First-principles data

Compound & Symmetry & Case & Theory & Volume [Å³ per atom] & measured \\
\hline
RbKNaAs & F-43m & - & LDA & 27.5 & - \\
Sr2Zn3 & P-3m1 & - & PET-OMat-S (machine-learned potential) & 30.3 & - \\
CaMgIn & P4/nmm & at 2 gigapascals & r2SCAN+SOC & 26.5 & - \\
LaTaO4 & I4_1/a & - & SCAN+rVV10 & 13.9 & LaTaO4 (Cmc21): volume 13.61 Å³/atom (diffraction) \\
V9Ti2Re & Cmmm & +3% (010) biaxial strain & HSE03 & 14.0 & - \\
LaAlSe2 & Pmn21 & - & HISS & 24.3 & - \\
W2GaC & R3m & - & PBEsol & 12.9 & - \\
PdB & Cmcm & - & PET-OMAD-S (machine-learned potential) & 10.3 & - \\
CaAuC2 & Amm2 & - & r2SCAN+rVV10 & 14.7 & - \\
YCu2P2 & P-3m1 & - & SCAN+rVV10 & 16.5 & - \\
TiMoS3Se & P3m1 & - & HSE06+D3(BJ) & 17.8 & - \\
Mg5ZnSe & P4/mmm & - & SevenNet-l3i5 (machine-learned potential) & 21.4 & - \\